Computed values

| Formula | Symmetry | System | observed | Theory | Result |
|---|---|---|---|---|---|
| YBC4 | I41/amd | - | - | DFT (r2SCAN) | density 4.09 g/cm³; energy above competing phases 312 meV/atom; cohesive energy 6.81 eV/atom; states at Fermi level 0.22 per eV per atom |
| Nb2Ni3Ga | P63/mmc | - | - | DFT (PBE) | density 8.80 g/cm³; cohesive energy 5.46 eV/atom; states at Fermi level 1.37 per eV per atom |
| Mo2BaO4 | P21/m | - | - | PET-OMat, harmonic (on a structure that the potential relaxed and DFT didn't) | lowest optical phonon at Γ (negative if imaginary) by a learned potential 40 cm⁻¹; highest phonon at Γ without the LO shift by a learned potential 535 cm⁻¹; lowest phonon among the waves that double the cell (negative if imaginary) by a learned potential -42 cm⁻¹; most imaginary phonon (negative, or 0 if there is none) by a learned potential -42 cm⁻¹; top of the phonon spectrum by a learned potential 578 cm⁻¹ |
| Sn3Mn2 | C2/m | - | - | DFT (r2SCAN) | net magnetic moment 0.00 μB per atom |
| Hf2CaO5 | Imm2 | - | - | r2SCANh | calculated band gap 4.87 eV |
| BeNa2SiO4 | I-4 | - | - | r2SCANh | formation energy -2.69 eV per atom |
| Pt2YB2C | I4/mmm | - | - | DFT (r2SCAN) | density 11.05 g/cm³; energy above competing phases 62 meV/atom; cohesive energy 6.61 eV/atom; states at Fermi level 0.37 per eV per atom |
| CaHSI | P63mc | - | - | DD-RSH-CAM with spin-orbit coupling | calculated excess of the least direct gap over the band gap by DD-RSH-CAM 0.38 eV |
| Sn3Pb2Cs4 | P21 | - | - | DFT (r2SCAN) | volume 49.2 Å³ per atom |
| NbTeSe | Pmmn | - | - | r2SCAN+D4 | density 6.76 g/cm³; states at Fermi level 0.591 per eV per atom |
| RhMnSi | Ima2 | - | - | DFT (r2SCAN) | net magnetic moment 1.31 μB per atom |
| MoRuLiO6 | R3 | - | - | DFT (r2SCAN) | calculated band gap 0.89 eV |
| VLi7N4 | I-42m | - | VLi7N4 (P42/nmc): volume = 9.29 Å³/atom (diffraction) | DFT (r2SCAN) | volume 9.1 Å³ per atom |
| NiTi3S6 | R-3 | - | volume = 16.95 Å³/atom (diffraction) | DFT (r2SCAN) | volume 17.2 Å³ per atom |
| TaFeSr2O6 | I4/m | - | - | r2SCAN+U | formation energy -3.02 eV per atom |
| Au2MgGd | P4/mmm | - | - | DFT (PBE) | net magnetic moment 0.00 μB per atom |
| ZnTlBr3 | Pm-3m | - | - | r2SCAN+rVV10 | density 6.17 g/cm³; energy above competing phases 90 meV/atom; cohesive energy 2.61 eV/atom |
| Be2Sc | P6/mmm | - | - | DFT (r2SCAN) | density 2.53 g/cm³; energy above competing phases 113 meV/atom; cohesive energy 3.93 eV/atom; states at Fermi level 0.48 per eV per atom |
| Fe3O6B | P63/m | - | - | DFT (r2SCAN) | density 4.41 g/cm³; energy above competing phases 15 meV/atom; cohesive energy 5.61 eV/atom |
| K2TiAt6 | P4/mnc | - | - | r2SCAN+rVV10 | net magnetic moment 0.00 μB per atom |
| SnGaMn6 | P-6m2 | - | - | DFT (r2SCAN) | net magnetic moment 0.95 μB per atom |
| Mn2CuO5 | P-1 | - | - | r2SCAN+U | volume 10.1 Å³ per atom |
| Na2Ni(SO4)F2 | C2/m | element: Na | - | DFT (r2SCAN) | mean binding energy of the Na 5.01 eV per atom; mean voltage for removing all the Na 5.01 V; swelling with the Na, against the emptied crystal 22.3 %; energy above rivals with all the Na removed 223 meV per atom; specific energy as a cathode for Na 1124 Wh/kg |
| Cr2Se2Cl | Pnma | - | - | DFT (r2SCAN) | volume 20.8 Å³ per atom |
| SnTi3 | Pm-3m | - | - | DFT (r2SCAN) | net magnetic moment 1.00 μB per atom |
| InCuSiTe4 | I-4 | - | - | r2SCAN+rVV10 | formation energy -0.22 eV per atom |
| MnErC2 | Amm2 | - | - | DFT (r2SCAN) | volume 12.3 Å³ per atom |
| Sn2MgF6 | P21/c | - | - | DFT (r2SCAN) | volume 19.1 Å³ per atom |
| MgLiH3 | R-3 | - | - | DFT (r2SCAN) | density 1.19 g/cm³; energy above competing phases 19 meV/atom; cohesive energy 2.39 eV/atom |
| CaSe·2H2O | P4mm | compare: mixture | - | DFT (PBE) | volume in PBE 11.50 Å³ per atom; formation energy in PBE -1.214 eV per atom |
| K2CrO3 | Cmc21 | - | - | DFT (r2SCAN) | density 2.72 g/cm³; energy above competing phases 53 meV/atom; cohesive energy 4.31 eV/atom |
| HfLi2O3 | C2/c | - | - | DFT (r2SCAN) | bulk modulus 114 GPa |